Simulation summary

We ran r2SCAN meta-GGA on SnTaN2 [P63/mmc] and found that its mass per unit volume is 9.88 g cm⁻³, its energy above the convex hull of competing phases is 334 meV atom⁻¹, its cohesion energy is 5.71 eV/atom and its N(EF) is 0.25 per eV per atom.
When the Ho₂Pt (0 1 1) surface [Pnma, orthorhombic] is calculated with r2SCAN meta-GGA, the work function φ is 2.90 eV.
When the Y₁₂Ga₃O₅ (1 1 0) surface [Ia-3d, cubic] is calculated with r2SCAN meta-GGA (remark: on (110), with the saddle 0.09 eV below the gas), the H₂ dissociation barrier starting from the gas-phase molecule at the r2SCAN level is 0 eV.
We ran r2SCAN meta-GGA on GaO [Pbca, orthorhombic] and found that its electronic contribution to the dielectric constant from r2SCAN is 4.22.
We ran r2SCAN meta-GGA on the (311) surface of Ba2GaSbO6 [Fm-3m] and found that its ionisation energy is 4.74 eV.
When pyrite-type NiAs2 [Pa-3] is calculated with DFT-LDA, the magnetic moment is 0.00 μB per atom.
When Mg₂Sc₇InTiTe₁₄Se₂ [R3m, rhombohedral] is calculated with r2SCAN+rVV10, the mass per unit volume is 5.01 g cm⁻³, the energy above the convex hull of competing phases is 50 meV atom⁻¹ and the cohesion energy is 4.22 eV/atom.
We ran r2SCAN+rVV10 on Hf₅Te₂ [I4/mmm, tetragonal] and found that its bulk modulus K is 61 GPa.
When the (001) surface of MoC [Immm] (slab: large) is calculated with r2SCAN meta-GGA, the energy of adsorption of H₂O (r²SCAN meta-GGA) is -0.23 eV.
When NdAlO₃ [Imma, orthorhombic] is calculated with r2SCAN, without spin-orbit coupling, over all directions, the electron effective mass m* is 0.56 m_0.
When Cr3O5 [Cmcm] is calculated with r2SCAN+rVV10, the bulk modulus K is 206 GPa.
When Hf3Sb2N2 [R-3m] is calculated with r2SCAN meta-GGA, the magnetic moment is 0.00 μB per atom.
We ran HSE06+D3 on PtSeO3 [P21/m] and found that its mean atomic volume is 14.5 A^3/atom.
We ran r2SCAN+rVV10 on PbSn₉O₂₀ [Cmmm, orthorhombic] and found that its E_f is -1.86 eV/atom.
When Ta₂WB₂ [P4/mbm, tetragonal] is calculated with r2SCAN meta-GGA, the magnetic moment is 0.00 μB per atom.
We ran r2SCAN+rVV10 on GdW3(N3)24 [P3] and found that its bulk modulus K is 11 GPa.
We ran an estimate of Ce³⁺'s light (PBEsol ΔSCF and a learned potential's force constants, scaled to measurement) on CaHf7O15 [P1] and found that its estimated Eem (Ce³⁺, 5d→4f) is 2.61 eV.
When La2SnBi [Cmcm] is calculated with r2SCAN+rVV10, the E_f is -1.10 eV/atom.
We ran r2SCAN+U on Sc₄V₂O₁₁ [P-1, triclinic] and found that its calculated smallest direct gap is 3.22 eV.
We ran r2SCAN meta-GGA on the NaLuPt₆Ag₂B₂ (0001) surface [R3m, rhombohedral] and found that its r2SCAN-calculated hydrogen adsorption energy ΔE_H is -0.32 eV, its r2SCAN-calculated sulfur adsorption energy ΔE_S is -1.18 eV and its E_ads(H) − E_ads(S) (r2SCAN) is 0.86 eV.
When KMo2O5 [P2/m] is calculated with r2SCAN meta-GGA, the magnetic moment is 0.00 μB per atom.
We ran r2SCAN meta-GGA on the (110) surface of Y4GaTe3 [P4122] (remark: on (110), with the saddle 0.07 eV below the gas) and found that its NH₃ dissociation barrier starting from the gas-phase molecule at the r2SCAN level is 0.00 eV.
We ran DFT (PBEsol) on C15 YPt₂ and found that its mass per unit volume is 14.53 g cm⁻³, its energy above the convex hull of competing phases is -22 meV atom⁻¹ and its N(EF) is 0.51 per eV per atom.
We ran r2SCAN+rVV10 on K₂SiTeO₆ [R3, rhombohedral] and found that its bulk modulus K is 94 GPa.